Simulation summary

[DFT-r2SCAN] Ge2SiC [P3m1], (11-20) surface, 5.3 Å film: E_vac − E_CBM = 4.8 eV
[PET-OMat-S (machine-learned potential)] GeSi5N8 [Pm], neutral Si interstitial, 28-atom cell, from the pure elements: defect formation enthalpy ΔHf = 3.0 eV
[DFT-PBE] W2CoNi [Pmmm], (110) surface, 10.9 Å film: electronic density of states near the Fermi level (within about 0.2 eV) = 0.929 states/eV per atom
[r²SCAN+rVV10] FeCoNi [P3m1]: magnetization M = 1.8 Bohr magnetons per atom; vs measured: Fe0.3333Co0.3333Ni0.3333 (alloy, Fm-3m): saturation moment per atom 1.7 μB (5 K, SQUID magnetometry)
[DFT-PBE] TaW2(001) slab [Fmmm], t_film = 6.8 Å: work function φ = 4.5 eV
[DFT-PBE] Hg3STe2 [P3m1], Ga on the Hg site (Ga_Hg) (next to 4 Te), sublattice concentration 1/12: calculated E_gap (HOMO-LUMO) = 0.000 eV
[DFT-r2SCAN] PbSi5C6 [Pm], neutral Si-on-C antisite defect (Si_C) (site 3 of 6), pure-element reservoirs, 24-atom supercell: defect formation enthalpy ΔHf = 4.2 eV
[DFT-PBE] rutile titanium dioxide(100) slab, t_film = 4.6 Å: E_vac − E_CBM = 4.7 eV; vs measured: TiO2 (rutile, P42/mnm): electron affinity 3.9 eV (approximate)
[DFT-PBE] Ba6SiGeI4 [Fdd2], (010) surface, 10.7 Å film: E_vac − E_CBM = 2.2 eV
[DFT-PBEsol] cubic cesium tin bromide [Pm-3m]: average volume per atom = 38 Å^3/atom
[PBE+D3(BJ)] InGaSe2 [R3m], ultrathin sheet, 4 monolayers (remark: doubtful): E_vac − E_CBM = 5.1 eV
[DFT-r2SCAN] PdAu [R-3m] (remark: doubtful): electronic density of states near the Fermi level (within about 0.2 eV) = 0.566 states/eV per atom
[HSE06@PBE] CdAs(001) slab [Pbca], t_film = 8.2 Å: calculated band-gap energy = 1.2 eV
[rSCAN] Li6VBr4Cl4 [I4/mmm]: magnetization M = 0.2 Bohr magnetons per atom
[PBEsol+U] CuCrSnS4 [Imma], Hf on the Sn site (Hf_Sn), sublattice concentration 1/4: total spin magnetic moment of the cell = 0.001 μB, maximum local spin moment = 3.103 μB
[DFT-r2SCAN] Ag2Mg2CO [R3m], P on the C site (P_C), -0.8% biaxial strain in the (0001) plane (indexed on the ordered cell), 1 in 4: electronic density of states near the Fermi level (within about 0.4 eV) = 0.237 states/eV per atom
[DFT-PBE] R8 Ge [R-3], (10-10) surface, 3.6 Å film, hydrogen-capped: ionization potential = 5.3 eV
[DFT-PBE] Ga2AlNAs2(100) slab [Imm2], t_film = 7.4 Å: work function φ = 4.6 eV
[DFT-r2SCAN] Sc3Ga2N5(100) slab [C2/m], t_film = 18.0 Å: ionization potential = 4.4 eV
[r²SCAN+rVV10] 4H-cadmium iodide, ultrathin sheet, 2 monolayers: E_vac − E_CBM = 3.9 eV
[r²SCAN+D3(BJ)] WHfSe4 [Cm], ultrathin sheet, 2 monolayers: electronic density of states near the Fermi level (within about 0.2 eV) = 0.460 states/eV per atom
[DFT-HSE06] Bi3SbSe3Te3, ultrathin sheet (remark: doubtful): E_vac − E_CBM = 4.7 eV
[DFT-PBEsol] C54 titanium disilicide(001) slab, t_film = 6.4 Å: electronic density of states near the Fermi level (within about 0.2 eV) = 0.880 states/eV per atom
[PET-OMat-S+D3(BJ) (machine-learned potential)] NbAsP [C2/m]: average volume per atom = 17 Å^3/atom
[DFT-PBE] Pt4GeSi [Cmmm], In on the Ge site (In_Ge), sublattice concentration 1/4: electronic density of states near the Fermi level (within about 0.4 eV) = 0.302 states/eV per atom
[PBE+SOC] BeNi, slab cut parallel to the (110) plane, approximately 11 Å thick, with Ti on the outermost Be sites: electronic density of states near the Fermi level (within about 0.2 eV) = 0.716 states/eV per atom
[optB86b-vdW] GeBiSbTe4 [C2/m], sheet, 2 layers: E_vac − E_CBM = 4.3 eV
[DFT (LDA)] NaLi3Ga4S8 [P-4]: hole effective mass (harmonic mean over directions) = 0.579 m_0
[DFT-PBE] B2 RuTi [Pm-3m], (110) surface, 8.6 Å film: work function φ = 4.6 eV
[vdW-DF-cx] YOH [P4/nmm] (remark: doubtful: it includes the strain energy of another functional's geometry): E_f = -2.5 eV per atom
[DFT-PBEsol] TaNbC2, slab cut parallel to the (110) plane, thickness ≈ 11 Å, indexed as {100} in the underlying cubic cell, W substituted for the outermost Nb (remark: doubtful): electronic density of states near the Fermi level (within about 0.2 eV) = 0.362 states/eV per atom
[DFT-PBEsol] Co2NiAl(100) slab [I4/mmm], t_film = 3.5 Å: electronic density of states near the Fermi level (within about 0.2 eV) = 1.044 states/eV per atom, spin polarization near the Fermi level = -55.43 %, maximum local spin moment = 1.466 μB